Computed values

At the PET-OMAD-S (machine-learned potential) level, Cd3In2 in P-3m1 shows a volume of 24.9 Å³/atom. At the PBE level, Ba2CoS2Br2 in #139 (ferromagnetic (001) planes stacked antiferromagnetically) (remark: doubtful) shows a net moment of 0.00 μB/atom. According to PBE+D3(BJ), HfSnS3Se in #8 (-1% isotropic strain within the (001) plane) has a lattice constant a of 13.08 Å, a lattice constant b of 3.628 Å, a lattice constant c of 6.460 Å, a density of 5.750 g/cm³, a mean distance to the nearest neighbour of 2.564 Å and a shortest distance from S to its first shell of neighbours of 2.525 Å. According to LDA, KCu3MnS4 in #215 has a density of states within about 0.2 eV of the Fermi level of 0.553 states/eV per atom, a spin polarisation near the Fermi level of 100 % and a largest spin moment on one atom of 2.867 μB. At the BLYP level, Cu2ScN2I in #119 shows a density of states within about 0.2 eV of the Fermi level of 0.322 states/eV per atom, a shear modulus (Hill average) of 27.88 GPa, a Young's modulus (Hill average) of 76.60 GPa, an elastic constant C11 of 148.4 GPa, an elastic constant C12 of 124.1 GPa and an elastic constant C13 of 59.65 GPa. According to MACE-MPA-0 (machine-learned potential), Co2AgCu in #8 has a volume of 13.1 Å³/atom. According to PBE, CaSnZr2O6 in P4/mmm (on the lattice of PbSnZr2O6) has a calculated smallest direct gap of 2.696 eV. At the optB88-vdW level, SnO in Cmc21 (at 3 GPa) shows a calculated smallest direct gap of 1.402 eV. Measurements on SnO (P4/nmm) at ambient pressure find a smallest direct gap of 2.27 eV. At the PET-OMat-S (machine-learned potential) level, vacancy-ordered double perovskite cesium chlorostannate (+2.4% biaxial strain in (001), no Poisson relaxation) shows an energy relative to the unstrained cell of 2.139 meV/atom and a mean in-plane stress, positive in tension of 0.397 GPa. At the PET-OMat-S (machine-learned potential) level, Ag3Cu3In2 in #25 (remark: without LO-TO splitting) shows a top optical phonon of 185 cm-1. At the r2SCAN level, Hf2As2S in #164 shows a hole mass (harmonic mean over directions) of 0.311 m_e. At the MACE-MPA-0 (machine-learned potential) level, Hf2GeSiO8 in I-4 shows a shear modulus (Hill average) of 96.48 GPa, a Young's modulus (Hill average) of 252.9 GPa, an elastic constant C11 of 411.2 GPa, an elastic constant C12 of 168.2 GPa, an elastic constant C13 of 140.2 GPa and an elastic constant C33 of 312.0 GPa. According to r2SCAN, K2ClBr in C2/m (+6.75% shear strain between [100] and [010]) has a hole mass (harmonic mean over directions) of 1.708 m_e, an energy relative to the unstrained cell of 7.911 meV/atom and a shear stress of 1.122 GPa. According to PBE, HgSnSeTe in #123 has a density of 7.688 g/cm³, a mean distance to the nearest neighbour of 3.000 Å, a lattice constant a of 4.242 Å, a lattice constant c of 6.312 Å and a mean distance from the Hg site to its 6 nearest neighbours of 3.052 Å. According to PBE, La6Fe6As12P5 in Fmm2 has a largest spin moment on one atom of 1.560 μB. At the LDA level, PtAu7 in #225 shows a density of states within about 0.2 eV of the Fermi level of 0.298 states/eV per atom. At the HSE06@PBE level, Ag2S in Cmcm shows a calculated band gap of 2.14 eV. Measurements on Ag2S (α) find a band gap of 1.0 eV (approximate). According to LDA (VWN), A15 Nb3Ga has a calculated band gap of 0.00 eV. Experiment gives Nb3Ga (Pm-3n) a band gap of 0 eV (a metal, no gap). At the optB88-vdW level, magnesium carbodiimide in #166 (remark: without LO-TO splitting) shows a top optical phonon of 2080 cm-1. According to LDA, AlB2As3 in #164 (at a pressure of 1.5 GPa) has a density of states within about 0.4 eV of the Fermi level of 0.333 states/eV per atom. According to bond-order (force field), wurtzite gallium monoarsenide in #186 (uniaxial [11-20] strain of -2.25%) has an energy relative to the unstrained cell of 3.941 meV/atom and a uniaxial stress, positive in tension of -2.460 GPa. At the r²SCAN+D3(BJ) level, ordered In0.5Ga0.5Se in #160 (at a pressure of 6 GPa) shows a change in volume of -12.57 %. At the LDA level, a free-standing 2D crystal of ordered Sn0.5Ge0.5Se0.25Te0.75 (remark: doubtful) shows an ionization energy of 4.17 eV. At the PET-MAD-S 1.6 (machine-learned potential) level, Be3ZnS2Se2 in #139 shows a volume of 14.9 Å³/atom.